Calculated properties

4H-Ag (P63/mmc); GFN1-xTB (tight binding); B_0: 112 GPa; vs experimental value: Ag (phase not stated): bulk modulus 107.3 GPa (80 K, isothermal)
ordered Sn0.5Si1.5GeC (Pm, no. 6); PBEsol; density of electronic states g(E) within roughly 0.2 eV on either side of the Fermi level: 0.070 states/eV per atom
α-NiS (P63/mmc), +1.2% biaxial strain in the (0001) plane; PET-OMat-S (machine-learned potential); softest optical mode frequency at q = 0 (negative if unstable): 90.23 cm-1
Ge2Bi2Te5 (Cm, no. 8), +2% equibiaxial strain in (100); PBE; V/N: 34.8 Å3/atom
Al2NP (P3m1, no. 156); PBEsol; cell parameter a: 3.458 Å; c-axis lattice parameter: 5.772 Å; density ρ: 2.749 g/cm³; average nearest-neighbor distance ⟨d_NN⟩: 2.025 Å
PbSrFeBiO6 (F-43m); PBE (remark: not the ground state); net magnetization: 0.29 Bohr magnetons per atom
β-Y2Si2O7 (C2/m); GW (G0W0 from PBE); calculated lowest direct band-gap energy E_dir: 6.950 eV
In4NPAs2 (R3m), -3% uniaxial strain along [0001]; GFN1-xTB (tight binding); strain energy: 4.339 meV atom⁻¹; longitudinal stress in uniaxial tension (+) or compression (−): -1.939 GPa
Hf2GeTiO8 (P-42m, no. 111); LDA (remark: doubtful: it includes the strain energy of another functional's geometry); E_form: -3.36 eV/atom
Cu2AlGaO4 (P-3m1); rSCAN (remark: doubtful); orientationally averaged effective hole mass (harmonic average): 4.180 m_0
NaGe2 (P-3m1, no. 164); PBEsol; density of electronic states g(E) within roughly 0.2 eV on either side of the Fermi level: 0.457 states/eV per atom; average v_F: 5.040 10⁵ m/s; isotropic shear modulus μ (Hill approximation): 16.90 GPa; Young's modulus E in the Hill approximation: 43.05 GPa; C11: 90.00 GPa; C12: 24.77 GPa
Pb3HgTe4 (R3m, no. 160); r²SCAN+rVV10 (remark: doubtful); electron band mass: 0.14 m_0
BiSc5Se2Te7, ultrathin sheet; r2SCAN (remark: doubtful); electron affinity (EA): 4.92 eV
tetragonal ZrO2, uniaxial strain ∥ [110]: -2%; PET-OMat-S (machine-learned potential); strain energy: 5.726 meV atom⁻¹; longitudinal stress in uniaxial tension (+) or compression (−): -7.875 GPa
Pb3STe2 (I4/mmm, no. 139), +0.8% equibiaxial strain in (001); r2SCAN; strain perpendicular to the (001) plane: -0.144 %
ordered In0.8Al0.2P (R3m, no. 160), uniaxial strain ∥ [0001]: +2%; GFN1-xTB (tight binding); strain energy: 2.941 meV atom⁻¹; longitudinal stress in uniaxial tension (+) or compression (−): 1.863 GPa
SiC (P3m1, no. 156); PBE; density of electronic states g(E) within roughly 0.4 eV on either side of the Fermi level: 0.110 states/eV per atom
BaSnO3 (Imma, no. 74), uniaxial strain ∥ [001]: -0.8%; rigid-ion Morse (force field); V/N: 14.0 Å3/atom; vs experimental value: unstrained BaSnO3 (Pm-3m): volume 13.87 Å³/atom (diffraction)
ordered Zr0.5Ti0.5Si (Pmc2_1, no. 26), uniaxial strain ∥ [100]: -2%; LDA; maximum first-shell bond length around zirconium: 2.863 Å; average transverse strain: 0.617 %
Zn5S4Te (R3m); PBE; E_form: -0.62 eV/atom
Cu2InScO4 (P-31m, no. 162), uniaxial strain ∥ [0001]: +3%; PBE; average transverse strain: -1.127 %
Zn (P6/mmm); LDA; density of electronic states g(E) within roughly 0.2 eV on either side of the Fermi level: 0.308 states/eV per atom; average v_F: 12.35 10⁵ m/s
TiGe3O8 (Cmmm, no. 65); PBE (remark: doubtful: it includes the strain energy of another functional's geometry); E_form: -1.92 eV/atom
SnSi2Ge3 (P3m1, no. 156); WC; calculated bandgap energy: 0.00 eV
ilmenite-type LiTaO3 (R-3); HSE06@PBE; calculated bandgap energy: 6.26 eV; vs experimental value: LiTaO3 (R3c): band gap 4.7 eV
Sn (P6_3/mmc, no. 194); PBE (remark: doubtful); density of electronic states g(E) within roughly 0.2 eV on either side of the Fermi level: 0.048 states/eV per atom
Ta3VSe10 (Amm2, no. 38); PBE+U; orientationally averaged effective hole mass (harmonic average): 0.740 m_0
ordered ZnSe0.5Te0.5 (P-4m2, no. 115); r2SCAN (remark: doubtful: it includes the strain energy of another functional's geometry); E_form: -0.68 eV/atom
SrMnPb2 (I4/mmm, no. 139); PBE (remark: not the ground state); density of electronic states g(E) within roughly 0.2 eV on either side of the Fermi level: 0.795 states/eV per atom; spin polarisation of the electronic states near the Fermi level: -15.37 %; maximum local spin moment: 3.764 Bohr magnetons
kochkarite (PbBi4Te7), uniaxial strain ∥ [11-20]: +2.4%; PBE+D3(BJ) (remark: doubtful: the gap is so narrow that the bands may be inverted); orientationally averaged effective hole mass (harmonic average): 0.076 m_0
CsH2SbO4 (P2_1, no. 4), -1.5% equibiaxial strain in (001); revPBE; strain energy: 0.864 meV atom⁻¹; mean in-plane stress (negative in compression): -0.495 GPa
WS2 (P63/mmc), +0.5% biaxial strain in the (0001) plane; PBE+D3(BJ); V/N: 17.6 Å3/atom; vs experimental value: unstrained WS2 (P63/mmc): volume 17.68 Å³/atom (diffraction)